Task: estimate the HSE06 hybrid DFT result for FeRhAu in Cmcm.
Answer: calculated energy band gap 0.00 eV

Q: What does HSE06 hybrid DFT give for BaEuAg<sub>2</sub>S<sub>2</sub>F<sub>2</sub> in P4mm?
A: The calculated energy band gap is 1.23 eV.

Task: estimate the r2SCAN meta-GGA result for ScZrCSe in P-6m2.
Answer: reflectance trough wavelength 610 nm and dip reflectivity R<sub>dip</sub> 36 %

Q: What does r2SCAN meta-GGA give for Y<sub>3</sub>Mg<sub>3</sub>PtCuAl in P-6?
A: The shortest Mg–Cu distance is 2.70 angstrom, the shortest Y–Pt distance is 2.92 angstrom and the shortest Mg–Al distance is 2.95 angstrom.

Q: What does r2SCAN+U+rVV10 give for RbCuRhCl6 in C2?
A: The modulus of the copper nuclear quadrupole coupling e²Qq/h is 101 MHz, the highest pure quadrupole resonance frequency of copper is 50.7 MHz, the main component V<sub>zz</sub> of the EFG tensor at Rh is 1.98 ×10²¹ V/m² and the (V<sub>xx</sub> − V<sub>yy</sub>)/V<sub>zz</sub> at the Rh site is 0.92.

Q: What does r2SCAN meta-GGA give for Ca2Cu5Ga4 in Fmmm?
A: The Ca 3d partial density of states at the Fermi level per eV per Ca atom is 0.41, the Cu 3d partial density of states at the Fermi level per eV per Cu atom is 0.091, the Ga 4s partial density of states at the Fermi level per eV per Ga atom is 0.064 and the Ga 4p partial density of states at the Fermi level per eV per Ga atom is 0.45.

Q: What does HSE06 hybrid DFT give for KH3PO3F in P21/c?
A: The calculated direct band gap is 8.49 eV and the calculated E<sub>g</sub>^SOC is 8.49 eV.

Task: estimate the r2SCAN meta-GGA result for ZrMnGe2 in Pbam.
Answer: G 79.1 GPa, Young modulus 184 GPa, Poisson's ratio 0.16, D<sub>calc</sub> 7.35 g/cm3, K 85.5 GPa and universal elastic anisotropy (A<sub>U</sub>) 0.35

Q: What does r2SCAN meta-GGA give for Cs<sub>2</sub>I<sub>4</sub>O<sub>11</sub> in P2<sub>1</sub>/c?
A: The mean atomic volume is 19.4 Å³ per atom.
In experiments on it, the volume is 19.29 Å³/atom (293 K, diffraction).

Task: estimate the r2SCAN meta-GGA result for VMnPd<sub>14</sub> in P4/mmm.
Answer: avg. Bader charge (V) 1.31 e, avg. Bader charge (Mn) 0.98 e and avg. Bader charge (Pd) -0.16 e

Task: estimate the r2SCAN meta-GGA result for ScPdAu in I4mm.
Answer: shortest Sc–Pd distance 2.81 angstrom and shortest Pd–Au distance 2.85 angstrom

Task: estimate the r2SCAN meta-GGA result for PbVO<sub>2</sub>(SeO<sub>3</sub>)F in Pbca.
Answer: hole effective mass along the b axis 3.5 m_e, hole effective mass along the c axis 4.0 m_e and hole effective mass along the a axis 5.1 m_e